Calculated properties

When V$_2$GeC (P6$_3$/mmc) is calculated with AM05 (remark: the same as without the splitting, since it is a metal in AM05), the maximum phonon frequency at Γ with the non-analytical term correction is 707 cm^-1.

We ran vdW-DF2 on rock-salt CaO (Fm-3m) and found that its elastic constant C$_{33}$ is 202 GPa, its elastic constant C$_{44}$ is 75.3 GPa and its elastic constant C$_{66}$ is 75.3 GPa. In experiments on CaO (Fm-3m), the C44 is 80.03 GPa (single crystal, 300 K, resonant ultrasound spectroscopy).

When C15 NdIr$_2$ is calculated with vdW-DF3-opt2, the formation energy is -0.72 eV per atom. In the lab, NdIr2 (Fd-3m) shows a formation enthalpy of -202.8 kJ/mol (powder, direct synthesis calorimetry).

When K2Mn(SO4)2·2H2O (P-1) is calculated with PBE+D3 (remark: D3 may have made this false), the formation energy is -1.54 eV per atom. As measured, K2Mn(SO4)2(H2O)2 (phase not stated) has a formation enthalpy of -743.7 kcal/mol, or -1.697 eV/atom (298 K).

When the niobium bromide NbBr$_5$ (P$\bar{1}$) (lattice parameters and atomic positions from r2SCAN+rVV10) is calculated with an optimally tuned hybrid with spin-orbit coupling, the calculated band gap is 3.01 eV. As measured, NbBr5 (phase not stated) has a band gap of 2.0 eV.

We ran optB88-vdW on InTe-II and found that its formation energy is -0.31 eV per atom. As measured, InTe (I4/mcm) has a formation enthalpy of -71.2 kJ/mol (298.15 K, direct synthesis in a calorimetric bomb).

When Ba$_2$ZnSi$_2$O$_7$ (C2/c) is calculated with HSE06 hybrid DFT, the calculated smallest direct band-gap energy E$_g$,dir is 6.05 eV.

When the chromium phosphide CrP$_4$ (C2/c) is calculated with HSE06+D3, the unit cell dimension a is 5.113 angstrom, the unit cell dimension b is 10.706 angstrom, the lattice parameter c is 5.817 angstrom and the interaxial angle β is 111.08 deg. Experimentally, it has a = 5.192, b = 10.761, c = 5.77 Å (powder X-ray diffraction, on the paper's own axes).

When zinc-blende BeSe (F$\bar{4}$3m) is calculated with r2SCAN+D3, the atomic volume is 16.9 A^3/atom.

We ran DFT-LDA on wurtz-kesterite Li$_2$ZnSnSe$_4$ and found that its atomic volume is 23.4 A^3/atom. Experiment gives Li2ZnSnSe4 (Pc) a volume of 24.45 Å³/atom (296 K, diffraction).

We ran vdW-DF2 on dhcp La and found that its compression modulus is 27 GPa. Experiment gives it a bulk modulus of 24.3 GPa (300 K).

When AgInTe2 (I-42d) (on the r2SCAN+rVV10 structure) is calculated with G₀W₀@r2SCAN, the calculated smallest direct band-gap energy E$_g$,dir is 1.05 eV. In the lab, AgInTe2 (I-42d) shows a smallest direct gap of 1.12 eV (300 K, absorption).

We ran r2SCAN meta-GGA on the barium zinc tungsten oxide Ba$_2$ZnWO$_6$ (Fm$\bar{3}$m) and found that its unit cell dimension a is 8.129 angstrom. Experimentally, it has a = 8.122 Å (experimental value quoted from Iwakura et al.).

When the cesium silver telluride CsAg$_5$Te$_3$ (P4$_2$/mnm) is calculated with rev-vdW-DF2, the unit cell dimension a is 14.636 angstrom and the lattice parameter c is 4.561 angstrom. When it is measured, a = 14.67, c = 4.6 Å.

When weissbergite (TlSbS$_2$) is calculated with vdW-DF3-opt2, the formation energy is -0.38 eV per atom.

We ran RPBE on wolframite InTaO$_4$ and found that its formation energy is -2.17 eV per atom.

We ran PET-OMat, Reuss's bound at 300 K, on a structure that the potential relaxed and DFT didn't on the sodium osmium oxide NaOsO$_3$ (Pnma) and found that its compression modulus is 144 GPa. As measured, it has a bulk modulus of 152 GPa (orthorhombic perovskite, synchrotron XRD compression to 41 GPa).

We ran r2SCAN+rVV10 on NaCl-type YbAs and found that its E$_{coh}$ is 4.08 eV per atom.

When TiOCl (Pmmn) is calculated with BLYP (remark: it relaxed far from the starting structure), the local spin moment on Ti is 0.61 μB.

When rock-salt RbH is calculated with vdW-DF2, the calculated band gap is 2.94 eV. As measured, it has an optical gap of 4.91 eV (at an unstated temperature, by optical transmission).

We ran vdW-DF-cx on spinel HgCr$_2$Se$_4$ and found that its atomic volume is 22.2 A^3/atom.

When natisite-type Li$_2$TiGeO$_5$ is calculated with RPBE, the formation energy is -2.19 eV per atom.

When the lead copper oxide PbCu$_2$O$_2$ (C2/c) is calculated with DFT (PBEsol), the formation energy is -0.69 eV per atom.

When Ru2Si3 (Pbcn) is calculated with AM05, the atomic volume is 13.5 A^3/atom. Experimentally, Ru2Si3 (Pbcn) has a volume of 13.45 Å³/atom (diffraction).